1. B2 MgSc (space group Pm-3m), (110) surface, 15.1 Å film: LDA work function 3.90 eV
2. β-TaNO (space group P21/c, monoclinic): PBE lattice constant a 5.004 Å, lattice constant b 5.062 Å, lattice constant c 5.222 Å, density 10.75 g/cm³, mean distance to the nearest neighbour 2.034 Å, β of the conventional cell 99.72 ° [measured: a = 4.967, b = 5.035, c = 5.183 Å (baddeleyite (monoclinic), 300 K, powder XRD, on the paper's own axes)]
3. SnGeO4 (space group P-421m, tetragonal), (100) slab, 4.6 Å thick layer: PBEsol ionization potential 8.42 eV
4. LiAg3Cl4 (space group C2/m): LDA (VWN) calculated smallest direct gap 1.211 eV
5. Au2K2GeSe4, (010) slab, ≈10-Å-thick layer, indices in the ordered crystal's lattice basis: HSE06@PBE ionization potential 5.71 eV
6. GeO2 (space group Pa-3): HSE06@PBE calculated band gap 2.15 eV [measured: GeO2 (amorphous): optical gap 5.6 eV (absorption edge, fused glass)]
7. NbWS3Te (space group P3m1): LDA (remark: doubtful) density of states within about 0.4 eV of the Fermi level 0.480 states/eV per atom
8. CsLi3S2 (space group P-3m1), As substituting for S, 1 in 12: PBE substitution energy 3.11 eV
9. rutile-type SiO2, (001) slab, 4.0 Å thick layer: r2SCAN electron affinity 4.57 eV [measured: SiO2 (amorphous): electron affinity 0.9 eV (300 K, approximate)]
10. 2H-Au, substitutional Cd dopant, 1-in-36 replacement: PBEsol substitution energy -0.75 eV
11. AlN (space group Fm-3m), (001) surface, 16.2 Å film: HSE06+D3(BJ) calculated smallest direct gap 4.321 eV [measured: AlN (F-43m): smallest direct gap 5.93 eV (film, spectroscopic ellipsometry)]
12. indium gallium aluminum phosphide InGaAlP3 (space group Cm, monoclinic), (010) slab, 4.0 Å thick layer: PBE mean distance to the nearest neighbour 2.346 Å, distance between the film's outermost nuclei 2.458 Å, shortest distance between two atoms 2.307 Å
13. HfSiC2 (space group R3m), (11-20) surface, 6.6 Å film: HSE06@PBE ionization potential 4.18 eV
14. titanium silicide TiSi (space group Cmmm, orthorhombic), (010) slab, 14.6 Å thick layer: PBE mean distance to the nearest neighbour 2.642 Å, distance between the film's outermost nuclei 12.62 Å, shortest distance between two atoms 2.641 Å
15. Fe (space group Fm-3m, cubic), (111) slab, 5.9 Å thick layer: MEAM (force field) surface energy 2.06 J/m2 [measured: Fe (phase not stated): mean surface energy 1.95 J/m² (solid-vapor surface)]
16. WMo2 (space group Fmmm), (001) surface, 13.3 Å film: PBE (remark: doubtful: it includes the strain energy of another functional's geometry) surface energy 2.81 J/m2
17. IrNi3 (space group R-3m), (11-20) surface, 6.5 Å film: PBE calculated band gap 0.00 eV
18. MgCdSe2 (space group R-3m), (11-20) surface, 7.9 Å film: PBE calculated band gap 0.60 eV
19. rock-salt VC (space group Fm-3m), Ti substituting for V, 12.5% Ti: LDA lattice constant a 4.108 Å, mean distance from the doped site to its 6 nearest neighbours 2.079 Å, change in volume per atom 1.496 %
20. tungsten molybdenum nitride W3Mo2N5 (space group Cm, monoclinic), neutral W vacancy (site 3 of 3), 30-atom simulation cell: PBEsol density of states within about 0.4 eV of the Fermi level 0.444 states/eV per atom
21. Cd5Se4Te (space group I-4m2, tetragonal), (100) slab, 4.5 Å thick layer: PBE ionization potential 5.50 eV
22. intermetallic TaNb2Ru9 (space group P4/mmm, tetragonal), neutral Nb vacancy, 24-atom simulation cell: PBE mean outward shift of the defect site's first shell of neighbours -0.098 Å, largest shift of a host atom 0.152 Å
23. tin germanide Sn3Ge5 (space group Pm, monoclinic): r2SCAN lattice constant a 6.018 Å, lattice constant b 4.256 Å, lattice constant c 17.05 Å, β of the conventional cell 90.05 °
24. chalcopyrite BeSiN2 (space group I-42d, tetragonal), neutral interstitial H, 32-atom simulation cell: r2SCAN largest shift of a host atom 0.622 Å
25. Pb3SeTe2 (space group I4/mmm): MACE-MPA-0 (machine-learned potential) formation energy -0.46 eV/atom
26. H2FeSO5 (space group C2/c, monoclinic), N-for-O substitution (4-fold site), 1-in-20 replacement: r2SCAN (remark: doubtful) calculated widest gap near the Fermi level 0.474 eV
27. zirconium silicide Zr2Si (space group I4/mcm, tetragonal), (101) slab, 8.2 Å thick layer: PBEsol mean distance to the nearest neighbour 2.708 Å, distance between the film's outermost nuclei 6.648 Å, shortest distance between two atoms 2.607 Å
28. tetragonal rutile SnO2, (110) slab, 13.5 Å thick layer: r2SCAN electron affinity 6.62 eV [measured: SnO2 (P42/mnm): electron affinity 4.8 eV]
29. body-centered cubic Nb, (110) slab, 7.0 Å thick layer: PBE work function 4.57 eV [measured: work function 4.63 eV ((110) face)]
30. ZrHfS3Se (space group Cm, monoclinic): PBE+D3(BJ) formation energy -1.61 eV/atom
31. Sb2Te3, neutral Te vacancy (3-fold site) in a sheet, -2% in-plane biaxial strain, 45-atom supercell, Sb-rich conditions: RPBE (remark: doubtful: it includes the strain energy of another functional's geometry) formation energy 0.92 eV
32. PtSSe (space group P21/m): PET-OMat-S (machine-learned potential) (remark: doubtful: it includes the strain energy of another functional's geometry) formation energy -0.35 eV/atom